DFT results

- δ-niobium nitride, at 1.5 GPa: PBEsol lattice constant a 4.372 Å, density 8.498 g/cm³, mean distance to the nearest neighbour 2.186 Å, shortest distance from Nb to its first shell of neighbours 2.186 Å, longest distance from Nb to its first shell of neighbours 2.186 Å, change in volume -0.443 %; vs measured: NbN (cubic, Fm-3m) at ambient pressure: a = 4.39 Å (298 K); NbN (δ, cubic, Fm-3m) at ambient pressure: density 8.3 g/cm³
- Ga2S2Se [#164]: r²SCAN density of states within about 0.2 eV of the Fermi level 0.326 states/eV per atom
- InGaP2 [P3m1], +3% shear strain between [11-20] and [1-100]: HSE06@PBE calculated smallest direct gap 1.301 eV; vs measured: unstrained Ga0.5In0.5P (alloy, F-43m): band gap 1.9 eV (298 K, direct, random alloy (disordered Ga/In))
- Ru2Si4TaTi [#10]: vdW-DF-cx density of states within about 0.2 eV of the Fermi level 0.521 states/eV per atom
- Mo2Se8TaTi [#25], same cell size and shape as TiMo2TaS8: r2SCAN+rVV10 calculated band gap 0.00 eV
- cubic perovskite LAO, -3% uniaxial strain parallel to [111]: PBEsol energy relative to the unstrained cell 12.47 meV/atom, uniaxial stress, positive in tension -12.35 GPa
- HfTa3 [#187]: LDA density of states within about 0.2 eV of the Fermi level 1.254 states/eV per atom, mean Fermi velocity 3.990 10⁵ m/s
- Ca2CdZnS4 [P4/mmm]: LDA energy of formation -1.40 eV/atom
- HfNbO6Sn2 [#225]: MACE-MPA-0 (machine-learned potential) (remark: without LO-TO splitting) top optical phonon 713 cm-1
- Cd2HgTe3 [#156]: PET-OMat-S+D3(BJ) (machine-learned potential) bulk modulus 39 GPa
- AsBr2Pb2Rb [#187]: rev-vdW-DF2 shear modulus (Hill average) 12.43 GPa, Young's modulus (Hill average) 32.43 GPa, elastic constant C11 37.65 GPa, elastic constant C12 22.41 GPa, elastic constant C13 19.09 GPa
- O4Pb2S2SnZr [#87]: LDA energy of formation -1.72 eV/atom
- cubic potassium antimonide: PBEsol (remark: without LO-TO splitting) top optical phonon 117 cm-1
- FeNi2O4 [#227], -0.75% (001) biaxial strain: LDA (VWN) (remark: doubtful) density of states within about 0.4 eV of the Fermi level 0.756 states/eV per atom
- HfO8Sn3 [#10]: HSE06@PBE calculated band gap 3.03 eV
- C2Hf3 [#194], at 1.5 GPa: r²SCAN lattice constant a 3.258 Å, lattice constant c 16.25 Å, density 12.45 g/cm³, mean distance to the nearest neighbour 2.232 Å, shortest distance from Hf to its first shell of neighbours 2.206 Å, longest distance from Hf to its first shell of neighbours 2.335 Å
- demicheleite-(Br) (bismuth sulfobromide) [#62], +2.4% uniaxial strain parallel to [001]: PBE+D3(BJ) lattice constant a 8.092 Å, lattice constant b 4.031 Å, lattice constant c 9.951 Å, density 6.568 g/cm³, mean distance to the nearest neighbour 2.772 Å, shortest distance from Br to its first shell of neighbours 3.052 Å; vs measured: BiSBr (Pnma): a = 8.02, b = 4.01, c = 9.7 Å (diffraction, on the paper's own axes); unstrained BiSBr (Pnma): density 6.83 g/cm³ (298 K, X-ray)
- CdO6Sn5 [#8]: LDA mean electron mass 0.41 m_e
- ordered PbSn4Se2.5Te2.5 [#8]: r²SCAN (remark: doubtful: the gap is so narrow that the bands may be inverted) mean electron mass 0.30 m_e
- NiAs-type MoN [P63/mmc], at 2.5 GPa: PBE (remark: without LO-TO splitting) top optical phonon 614 cm-1
- BaSb2 [#191]: PET-MAD-S 1.6 (machine-learned potential) lowest optical phonon at the zone centre (negative if imaginary) -32.37 cm⁻¹
- Cd3S5SeZn3 [#156]: Stillinger-Weber (force field) (remark: without LO-TO splitting) top optical phonon 447 cm-1
- O8PbSi2Sn [#6], same cell size and shape as SnGeSi2O8: vdW-DF-cx calculated band gap 1.66 eV
- Ni4TaTi [#216]: PBE net moment 0.13 μB/atom
- BiIn2P [#160]: PBE density of states within about 0.2 eV of the Fermi level 0.185 states/eV per atom, mean Fermi velocity 3.719 10⁵ m/s
- LiAg2H6 [P321], +3% biaxial strain in the (10-10) plane: RPBE density of states within about 0.2 eV of the Fermi level 0.117 states/eV per atom
- Ba8Bi4FN [#12], -0.5% uniaxial strain parallel to [001]: PET-MAD-S 1.6 (machine-learned potential) volume 38.3 Å³/atom
- Br12Cs4InNb [#166]: PET-MAD-S 1.6 (machine-learned potential) energy of formation -1.67 eV/atom
- InGaN2 [R3m]: PBE (remark: doubtful: the gap is so narrow that the bands may be crossed or inverted) calculated band gap 0.13 eV; vs measured: In0.5Ga0.5N (alloy, wurtzite, P63mc): band gap 1.75 eV (film, 295 K, optical absorption)
- ClHNi4 [#2], same cell size and shape as V4HCl: PBE density of states within about 0.2 eV of the Fermi level 1.280 states/eV per atom, spin polarisation near the Fermi level -71.82 %, largest spin moment on one atom 0.725 μB
- Cl8GaTa [#3]: PET-OMat-S+D3(BJ) (machine-learned potential) lowest optical phonon at the zone centre (negative if imaginary) 48.71 cm⁻¹
- osmium [#194], +2.25% (0001) biaxial strain: r²SCAN lowest optical phonon at the zone centre (negative if imaginary) 167.3 cm⁻¹